Simulation summary

The (100) surface of AgIn2AsSe2 in I-4m2 (6.4 Å film) was studied in HISS+SOC (remark: doubtful: the run may have ended in a false, metastable or unconverged electronic or spin state), where its calculated direct band gap equals 0.147 eV.
Within PBE0@PBE, Ga3AlN4(010) in No. 8 (thickness t = 4.7 Å) is found to have a calculated direct band gap of 3.389 eV. Measurements on Ga3AlN4 (alloy, P63mc) find a band gap of 3.95 eV (film, 106 nm, 300 K, spectroscopic ellipsometry).
Within GGA-PBEsol, Ga3PAs2 in No. 9 is found to have a calculated direct band gap of 0.874 eV.
Within LDA, a sheet of Hf4ZrS10 in No. 12 (2-layer) is found to have a calculated direct band gap of 1.050 eV.
Within HSE, PbSnTe2(11-20) in No. 166 (thickness t = 4.5 Å) is found to have a calculated direct band gap of 1.489 eV.
Within EV93, a sheet of BeTlSbCl6 in P3 (2 layers) is found to have a calculated direct band gap of 2.369 eV.
Within TASK, BeZnS2 in No. 31 is found to have a calculated direct band gap of 4.099 eV.
Y3Sc2InN6 in No. 65 was studied in HSEsol, where its calculated direct band gap equals 1.524 eV.